[DFT-HSE06] MoMnFeAl (space group P4mm), under biaxial strain of +1.2% in the (100) plane: density of states within about 0.2 eV of the Fermi energy = 0.203 states/eV per atom, average Fermi velocity = 3.963 10⁵ m/s, strain energy Es = 5.505 meV atom⁻¹, mean in-plane stress σ∥ (positive = tensile) = 5.727 GPa
[DFT-PBEsol] ordered Cd0.5Zn0.5S0.5Se0.5 (space group Pmm2): calculated VBM–CBM gap = 0.91 eV [measured: Cd0.5Zn0.5S0.5Se0.5 (wurtzite, P63mc): band gap 2.45 eV (film, 300 K, optical transmission)]
[rev-vdW-DF2] ordered SrMo2Si0.5Ge1.5C (space group I4mm): density of states within about 0.4 eV of the Fermi energy = 0.485 states/eV per atom
[DFT-HSE06] LaAs2O4I (space group P4/mmm): density of states within about 0.2 eV of the Fermi energy = 0.035 states/eV per atom
[PET-OMAD-S (machine-learned potential)] Al3NO3 (space group R-3m): V/N = 9.2 Å3/atom
[SevenNet-0 (machine-learned potential)] Ga2Al4P5As (space group P3m1): elastic stiffness c44 = 27.68 GPa, Poisson's ratio (Voigt–Reuss–Hill average) = 0.323, calculated Vickers hardness (empirical relation) = 4.717 GPa, polycrystalline longitudinal sound velocity = 6.207 km/s, polycrystalline transverse sound velocity = 3.172 km/s, ΘD (elastic) = 381.9 K
[DFT-PBEsol] ordered Ga0.75Al0.25N (space group I-42m) (remark: without LO-TO splitting): highest phonon wavenumber at q = 0 (without LO–TO splitting) = 704 1/cm
[DFT-HSE06] PbO (space group Imm2), -0.8% biaxial strain in the (001) plane: calculated VBM–CBM gap = 2.00 eV [measured: unstrained PbO (tetragonal, P4/nmm): band gap 1.9 eV (indirect)]